DFT results

formula; symmetry; case; lab value; functional; remark; calculated smallest direct gap [eV]
chalcopyrite copper gallium diselenide(110) surface; -; slab thickness = 3.9 Å; bulk CuGaSe2 (chalcopyrite, I-42d): band gap = 1.68 eV (300 K); r2SCAN; -; 2.189
SbBiSeTe2; #160; nanosheet, 3-layer slab; -; HSE06@PBE; -; 0.503
PtK2Si2; #164; -; -; HSE06; doubtful: the step to a band edge, which was taken from another method's bands, may not hold here; 0.312
columbite titanium dioxide; -; -; TiO2 (anatase, I41/amd): smallest direct gap = 3.98 eV (experiment quoted from earlier work); HSE06; -; 4.193
Na2MgCl4; Pbam; (100) surface, 6.9 Å film; -; HSE06@PBE; -; 5.308
α-quartz SiO2; P3121; (0001) surface, 7.4 Å film; bulk SiO2 (P42/mnm): optical gap = 8.75 eV (single crystal, 290 K, optical absorption threshold); PBE0@PBE; -; 6.209
ordered Ga0.5Al0.5As0.5P0.5(010) surface; #8; slab thickness = 11.8 Å; -; r2SCAN; -; 1.892
ZnGeCl6; #5; nanosheet, number of layers: 1; -; PBEsol+D3; -; 2.599
ordered In0.5Al0.5As0.5Sb0.5(11-20) surface; #160; slab thickness = 6.6 Å; -; PBE; -; 0.562
Ge2SSe; P21/m; sheet, 3 layers; bulk Ge2SSe (alloy, Pnma): smallest direct gap = 1.38 eV (polarised absorption and photoreflectance); PBE; -; 1.176
ordered Sc0.5Al0.5N; #123; -; -; r2SCAN; -; 1.129
ordered YSc0.5Ga0.5N2; #160; -; -; HSE06+D3(BJ); -; 2.401